Computed values

formula, symmetry, case, theory, remark, result, measured
InAg4La, F-43m, -, DFT (r2SCAN), doubtful: the gap is so narrow that the bands may be inverted, hole eff. mass (directional harmonic avg.) 0.220 m_0, -
AgLuFr2Br6, Fm-3m, uniaxial strain ε = +1.5% along [110], r²SCAN+D3(BJ)-ATM, -, elastic strain energy 0.655 meV atom⁻¹; tension-positive uniaxial stress 0.398 GPa, -
HfMg4GeO8, F-43m, -, DFT (r2SCAN), -, mass density 5.253 g/cm³; ⟨dNN⟩ 1.918 Å; lattice parameter a 8.445 Å; Ge-site bond length averaged over the 4 nearest neighbours 1.803 Å, -
Zn2SrBaSi2, P-3m1, -, DFT (PBEsol), -, bulk elastic modulus 53 GPa, -
RhRb4O4, C2/m, -, hybrid DFT (HSE06), -, computed electronic band gap 2.51 eV, -
Al3In3PSb5, P3m1, -, MACE-MPA-0 (machine-learned potential), -, elastic modulus C44 18.89 GPa; νH 0.307; empirically estimated Vickers hardness 3.203 GPa; polycrystalline longitudinal sound velocity 4.019 km/s; vt (polycrystal) 2.121 km/s; elastic Debye temperature θD 224.1 K, -
ZnHgCd2Se4, R3m, -, PET-MAD-S 1.6 (machine-learned potential), -, elastic modulus C44 14.92 GPa; νH 0.348; polycrystalline longitudinal sound velocity 3.449 km/s; vt (polycrystal) 1.667 km/s; elastic Debye temperature θD 184.8 K, -
ZnYSi, I4_1md, -, DFT (r2SCAN), -, c-axis resistivity–mean free path product 17.45 10⁻¹⁶ Ω m², -
α-SnS, Pnma, at 2 GPa, HSEsol, -, computed minimum direct band gap 1.312 eV, "SnS (orthorhombic alpha, Pnma) at ambient pressure: smallest direct gap 1.5 eV"
Sn2Pd2Sr, C2/m, -, DFT (PBEsol), -, atomic volume 23.3 Å^3/atom, -
NiV3Hf2, R-3m, -, PBEsol+DMFT, -, max. long-lived d moment (PM state) 0.277 Bohr magnetons; maximum short-time (τ = 0) d-shell moment 1.928 Bohr magnetons; effective mass enhancement 1.267, -
MgIn2HfO6, R3, -, HSEsol, -, computed minimum direct band gap 4.161 eV, -
Zn4HgTeS4, P1, -, PET-OMAD-S (machine-learned potential), -, bulk elastic modulus 65 GPa, -
PtTa, Pmma, uniaxial strain ε = -1% along [001], DFT (r2SCAN), -, longest Ta bond length in the first coordination shell 2.951 Å; average transverse strain 0.284 %, -
KRbCdSnCl6, R3, -, hybrid DFT (HSE06), doubtful: the cell and its end members may not have kept one structure, alloy formation enthalpy from the R-3 parent compounds Rb2CdSnCl6 and K2CdSnCl6 0.865 meV atom⁻¹, -
As2SSe2, R-3m, "+3% biaxial strain parallel to (0001), zero out-of-plane strain", CHGNet 0.3.0+D3(BJ) (machine-learned potential), without LO-TO splitting, maximum zone-center phonon frequency (no LO-TO splitting) 226 cm⁻¹, -